DFT results

RhInBi [Fmmm] by DFT (r2SCAN) -> density 11.03 g/cm³, cohesive energy 3.57 eV/atom, states at Fermi level 0.566 per eV per atom
(001)-oriented Nb24As17S10 surface [Cm] by PET-MAD, on structures that it relaxed and DFT didn't (remark: on the first side of (001), next to Nb) -> barrier to splitting adsorbed H2 by a learned potential, which relaxed the structures 0.01 eV, transition-state energy for splitting H2 by a learned potential, which relaxed the structures -0.69 eV, energy of H2's fragments side by side by a learned potential, which relaxed the structures -1.22 eV
BiTe2O5I [Amm2] by r2SCANh -> calculated band gap 3.2 eV
(010)-oriented PdPt5 surface [C2/m] by DFT (r2SCAN) -> surface energy 1.9 J/m2
Ag4Si5O12 [I-4] by DFT (r2SCAN) -> volume 23 Å³/atom
In2Se3 [R3m] by DFT (r2SCAN) -> calculated least direct gap 1.10 eV, calculated band gap with spin-orbit coupling 0.96 eV; vs measured: band gap = 1.42 eV (alpha, 3R rhombohedral, single crystal, UV-vis absorption)
(210)-oriented Ta3Nb surface [Fm-3m] by r2SCAN+rVV10 -> surface energy 3.0 J/m2
Rb5Gd2Sc3O10 [Cmcm] by hybrid DFT (HSE06) -> calculated band gap 5.0 eV
ScNiAl [Imma] by DFT (r2SCAN) -> spin polarisation of the current, negative for the minority spin 0.00 %, lowest plasma frequency of any direction 3.35 eV, highest plasma frequency of any direction 4.66 eV, resistivity times mean free path 13.1 10⁻¹⁶ Ω m², resistivity times mean free path, along the best axis 11.3 10⁻¹⁶ Ω m², resistivity times mean free path, along the worst axis 18.8 10⁻¹⁶ Ω m²
(210)-oriented LiPt2Be surface [Fm-3m] by DFT-PBEsol -> work function 4.1 eV
Hf8ON2 [C2/m] by DFT (r2SCAN) -> surface energy of the lowest termination of the easiest face 1.58 J/m², work function of the lowest termination of the easiest face 3.67 eV
TlIn2GaO5 [Pnma] by DFT (r2SCAN) -> formation energy -1.7 eV/atom
Ge5Te2S8 [P-4], neutral Ge vacancy by DFT (r2SCAN) -> change of the net moment by a vacancy 0.00 μB
CaMg5N4 [P63/mmc] by DFT (r2SCAN) -> shear modulus 33 GPa, Young's modulus 90 GPa
SrIrTlH6 [F-43m] by DFT (r2SCAN) -> shear modulus 8 GPa, Young's modulus 22 GPa
Na22Ge4S9 [P1] by hybrid DFT (HSE06) -> calculated band gap 1.3 eV
Fe12SiO(OH)26 [Cm] by r2SCAN+U+rVV10 -> density 2.65 g/cm³, energy above competing phases 51 meV/atom
CaCu2ZrO4 [P2/c] by DFT (r2SCAN) -> density 4.65 g/cm³, energy above competing phases 43 meV/atom, cohesive energy 5.75 eV/atom
K14Zn3As6O [R-3], (11-20) surface by r2SCAN+rVV10 -> surface energy 0.3 J/m2
CuMnS2 [Pna21] by DFT (r2SCAN) -> bulk modulus 73 GPa
Pd9Au2Hg2InSb2 [Amm2] by DFT (r2SCAN) -> bulk modulus 137 GPa
Hf4TlC2Bi3 [R-3m] by DFT (r2SCAN) -> density 11.82 g/cm³, energy above competing phases 24 meV/atom, cohesive energy 5.55 eV/atom, states at Fermi level 0.30 per eV per atom
TaPd6Al [P63/mmc] by DFT (r2SCAN) -> formation energy -0.6 eV/atom
Gd3GeO5N [Cmc21], (110) surface by DFT (r2SCAN) -> surface energy 1.1 J/m2
Ru4Si7 [R3] by DFT (r2SCAN) -> volume 15 Å³/atom
Sb2TeSe2 [Pnma] by r2SCAN+rVV10 -> shear modulus 14 GPa, Young's modulus 36 GPa
KB5C [P4mm] by r2SCAN+rVV10 -> net magnetic moment 0.0 μB/atom
As2Se3 (arsenic triselenide) [C2/m] by r2SCAN+D4 -> shear modulus 19 GPa, Young's modulus 46 GPa; vs measured: As2Se3 (amorphous): shear modulus = 6.87 GPa (glass, listed for glass transition range), Young's modulus = 18.5 GPa
Hf2ON2 [C2/c] by DFT (r2SCAN) -> shear modulus 105 GPa, Young's modulus 273 GPa
CaCo2NiB2 [Cmmm], no spin by DFT (r2SCAN) -> density 6.18 g/cm³, cohesive energy 5.02 eV/atom, states at Fermi level 0.59 per eV per atom
Sr2LaN2 [R-3m] by r2SCAN+rVV10 -> bulk modulus 44 GPa
K4Na4Tl3InAl4F24 [P-42m] by hybrid DFT (HSE06) -> calculated band gap 5.1 eV